We ran HSE on Cd3BeS4 in I-42m and found that its highest principal lattice thermal conductivity at 300 K from the Peierls–Boltzmann equation with the HSE06 hybrid functional is 7.64 W/m·K.

When NaSnTe2 in R-3m is calculated with r2SCAN+rVV10, the modulus of rigidity is 19 GPa and the Young's modulus is 47 GPa.

When Bi(IO3)(SO4) in P21/c is calculated with r²SCAN, the ρ is 6.01 g/cc, the signed distance to the hull of all other phases (positive above) is -8 meV/atom and the cohesion energy is 3.70 eV atom⁻¹.

When Cu2CdO4 in I41/a is calculated with Meep, on r2SCAN+U with the gap of HSE06, the WGP extinction ratio at 365 nm is 28.0 dB and the TM transmittance of the wire-grid polarizer at 365 nm is 64 %.

When wurtz-stannite Li2CdGeO4 is calculated with HSE, the net magnetization is 0.0 Bohr magnetons per atom.

We ran Boltzmann equation in PET-OMat, on a structure that the potential relaxed and DFT didn't on VSO5 in P4/n (temperature: 300) and found that its mean LTC at 300 K (phonon Boltzmann equation, machine-learned force field) is 6.65 W/m·K, its maximum directional lattice thermal conductivity κ_lat at T = 300 K (BTE with MLIP force constants) is 8.36 W/m·K, its lattice thermal conductivity along the least conductive direction at 300 K (BTE, machine-learned potential) is 3.23 W/m·K, its κ_L,max/κ_L,min at 300 K (MLIP, BTE) is 2.59, its isotopically pure mean κ_L at 300 K (MLIP, BTE) is 6.68 W/m·K and its average phonon broadening relative to mode frequency at 300 K from the BTE with a machine-learning force field is 1.65 %.

We ran GGA-PBEsol on Li2ZnGeO4 in Pmn21 and found that its heat of formation is -1.9 eV atom⁻¹.

We ran HSE06, with r2SCAN's spin-orbit correction and a shift set by hand on CaSnN2 in R-3m (wavelength: 355, thickness: 2000, diameter: 50, bias: 3, gap: HSE06, bands: semilocal, electron mobility: 240, hole mobility: 23, shift: 0.3) (remark: with an input set by hand) and found that its computed energy gap of the photodiode's absorbing layer is 3.15 eV.

We ran strained cells' levels (r2SCAN, without spin-orbit coupling) on Te8Se in C2 (temperature: 300, bands: hse06, carriers: holes, doping: 19) and found that its hole deformation potential Ξ_h is 2.5 eV.

We ran r²SCAN on Sr3V2MoO9 in P4/mmm and found that its average volume per atom is 12 Å³/atom.

When the (321) surface of Ni3Ga3Si4 in Im-3m (no spin) is calculated with r²SCAN, the surface energy is 1.1 J/m².

We ran r2SCAN+rVV10 on Cu2ZnGe5P8 in C2 (temperature: 300) and found that its κ_L,c(300 K) from DFT (r2SCAN) + phonon BTE is 37.41 W/m·K and its relative increase in κ_ph at T = 300 K with all elements monoisotopic (r²SCAN including dispersion forces) is 8.9 %.

We ran HSE on cubic perovskite BaZrO3 and found that its computed E_g is 4.7 eV. Experimentally, it has a band gap of 5.02 eV (powder, diffuse reflectance).

We ran AMSET (r2SCAN's bands fitted to HSE06's, with spin-orbit coupling) on GaP in P42/mnm (temperature: 300, bands: hse06, carriers: holes, doping: 19) and found that its Seebeck coefficient calculated with AMSET at 300 K and a hole concentration of 10¹⁹ cm⁻³ is 307 μV K⁻¹, its p-type PF_max (AMSET, 300 K) is 22.2 μW/(cm K²), its maximum p-type power factor along the best axis at 300 K from AMSET is 24.6 μW/(cm K²), its thermoelectric power factor (PF) anisotropy ratio, best/worst axis, with hole doping optimized for the best axis (AMSET, T = 300 K) is 1.4 and its figure of merit zT at 300 K and optimal hole doping, using an assumed value of κ_l is 0.43.

We ran r2SCAN+rVV10 on the (2 1 0) surface plane of ZnIn2SnN4 in Pmn21 and found that its surface energy is 1.7 J/m².

We ran r²SCAN on ordered Hg0.5Cd0.5I2 in I-4 and found that its B_0 is 8 GPa.